DFT results

HSE06 gives Ti4Fe [I4/m] a volume of 15 A^3/atom. PBEsol predicts that hexagonal SrPd2In [P6_3/mmc] (+1% strain applied along the [11-20] axis) has a volume of 23 A^3/atom. HSE06 predicts that cubic RbPN2 [Fd-3m] has a volume of 13 A^3/atom. HSE06+D3 gives trigonal hafnium tungstate (HfW2O8) [P-3m1] (biaxially strained by +0.8% in the (0001) plane) a volume of 17 A^3/atom. r2SCAN+D4 gives tetragonal Ga3B4P7 [I-4m2] (biaxially strained by -2% in the (100) plane) a volume of 14 A^3/atom. rVV10 gives hexagonal vanadium disulfide (VS2) [P6_3mc] (remark: not the ground state; doubtful) a volume of 18 A^3/atom. In the lab, unstrained SrC2 (I4/mmm) shows a volume of 19.09 Å³/atom (diffraction). HSE06 predicts that tetragonal strontium dicarbide (biaxially strained by +2.4% in the (110) plane) has a volume of 20 A^3/atom. Measurements on TaNO (P21/c) find a volume of 10.66 Å³/atom (diffraction). SevenNet-0 (machine-learned potential) predicts that β-TaNO [P2_1/c] has a volume of 11 A^3/atom. MS-PBEl gives tetragonal PdCuAsO [P4/nmm] a volume of 17 A^3/atom. LDA gives PdAlO2 [R-3m] a volume of 10 A^3/atom. HSEsol predicts that tetragonal CrPt4 [I4/m] (remark: not the ground state) has a volume of 15 A^3/atom. PET-MAD-S 1.6 (machine-learned potential) gives orthorhombic Al4GeHfO10 [Amm2] (at p = 5 GPa) a volume of 10 A^3/atom. PET-MAD-S 1.6 (machine-learned potential) gives trigonal AlGaSb2 [P3m1] ((3,3) superlattice) a volume of 29 A^3/atom. r2SCAN predicts that orthorhombic Sc3CuGaAl2Ge2 [Amm2] has a volume of 17 A^3/atom. PET-OMAD-S+D3(BJ) (machine-learned potential) predicts that SrAg2Te2 [I4/mmm] has a volume of 25 A^3/atom. rVV10 predicts that rhombohedral Ge2O3 [R-3] has a volume of 14 A^3/atom. As measured, Ge (Fd-3m) has a volume of 22.64 Å³/atom (298 K, diffraction). GFN1-xTB (tight binding) gives Ge [Cmcm] a volume of 24 A^3/atom. PBEsol+D3(BJ) gives trigonal BaSrCu2P2 [P-3m1] a volume of 20 A^3/atom. HISS predicts that CdPtSn2O6 [Cmmm] (at 6 GPa) has a volume of 12 A^3/atom. HSE06 gives trigonal InGaBP3 [P3m1] (biaxially strained by -0.5% in the (0001) plane) a volume of 19 A^3/atom. PBEsol+D3(BJ) gives tetragonal KHI2 [I4/mcm] a volume of 31 A^3/atom. PET-OMat-S (machine-learned potential) gives orthorhombic TaAgAl [Imma] a volume of 17 A^3/atom. rVV10 gives orthorhombic Hf3TeSe [Cmcm] a volume of 24 A^3/atom. In experiments on Cs2MgH4 (Pnma), the volume is 23.59 Å³/atom (diffraction). SevenNet-l3i5+D3(BJ) (machine-learned potential) predicts that tetragonal Cs2MgH4 [I4/mmm] has a volume of 19 A^3/atom. HSE06 predicts that tetragonal BaSc2As2 [I4/mmm] has a volume of 27 A^3/atom. r2SCAN gives monoclinic Ga2SnTe4 [C2/m] (remark: doubtful: this method may have relaxed the cell to another structure than the given one) a volume of 34 A^3/atom. WC predicts that NaCl-type magnesium selenide (biaxially strained by -2% in the (001) plane) has a volume of 20 A^3/atom. PBEsol gives cubic cobalt mononitride (CoN) [F-43m] (at p = 9 GPa) a volume of 9 A^3/atom. PBEsol predicts that Pb4CdTeSe4 [I4/m] has a volume of 28 A^3/atom. Experiment gives unstrained Nb3Ir (Pm-3n) a volume of 16.92 Å³/atom (diffraction). r2SCAN gives A15 Nb3Ir (biaxially strained by +0.5% in the (001) plane) a volume of 17 A^3/atom. r2SCAN gives tetragonal Cu2ZnI4 [I-42m] a volume of 31 A^3/atom. HSE06+D3 predicts that tetragonal Bi2OS2 [P4/nmm] (biaxially strained by +3% in the (110) plane) has a volume of 23 A^3/atom.